DFT results

Formula; Space group; Case; Method; Remark; Result; experiment
AlGa₃N₂P₂; Pm, monoclinic; -; DFT-PBEsol; -; "strong optical absorption onset E_onset at 10 μm⁻¹ 2.436 eV; 589 nm reflectivity 30.41 %; real refractive index (589 nm) 3.442; extinction coefficient k at 589 nm 0.232; real refractive index (193 nm) 1.920; extinction coefficient k at 193 nm 2.547"; -
Au₃AgNi₂Cr₂; Fmmm, orthorhombic; on the lattice of Cr2Pd2AgAu3; DFT-r2SCAN; -; net spin moment 1.10 μ_B/atom; -
ordered CdS₀.₇₅Se₀.₂₅; P3m1, trigonal; -; DFT-HSE06; -; calculated minimum direct energy gap 1.521 eV; -
Ta₂VScO₈; P2, monoclinic; -; DFT-PBEsol; -; formation energy from the elements -2.97 eV/atom; -
Al₃As₂Sb; Immm, orthorhombic; -; SCAN; -; density of states within about 0.2 eV of the Fermi energy 0.314 states/eV per atom; -
ordered In₀.₅Ga₀.₅S; P3m1, trigonal; on the lattice of InGaSe2; DFT (LDA); -; hole effective mass (harmonic mean over directions) 0.383 m_0; -
MnK₂I₆; Fm3̄m, cubic; -; MS1; -; formation energy from the elements -0.99 eV/atom; -
CoNiAlSi2; Pm; -; DFT (LDA); doubtful: it includes the strain energy of another functional's geometry; formation energy from the elements -0.62 eV/atom; -
Ga₄NiRu₃; R3̄m, rhombohedral; on the lattice of Ru3PtGa4; DFT-r2SCAN; -; density of states within about 0.2 eV of the Fermi energy 0.303 states/eV per atom; -
InGaSe3; P63/mmc; on the lattice of InGaS3; DFT (LDA); -; density of states within about 0.2 eV of the Fermi energy 0.047 states/eV per atom; -
ZrPbO₃; R3̄, rhombohedral; -; DFT-PBEsol; -; cell volume per atom 16.1 Å³ per atom; ZrPbO3 (Pbam): volume 14.25 Å³/atom (300 K, diffraction)
CdNa₂SiSeS₃; Cm, monoclinic; -; DFT-HSE06; -; cell volume per atom 21.9 Å³ per atom; -
ferroelectric LiNbO3; R3c; -; HSE06@PBE; -; calculated minimum direct energy gap 5.483 eV; smallest direct gap 4.12 eV (optical absorption)
COS; R3m; at 4.5 GPa; optB88-vdW; -; CBM effective mass 1.45 m_0; -
InBN₂; P3m1, trigonal; on the lattice of GaBN2; evGW0@r2SCAN; -; calculated minimum direct energy gap 2.897 eV; -
Cu₂BaO₃; Cmmm, orthorhombic; -0.5% biaxial strain in the (001) plane; SevenNet-0 (machine-learned potential); -; "total energy per atom referenced to zero strain 0.747 meV atom⁻¹; average in-plane stress (tensile positive) -1.562 GPa"; -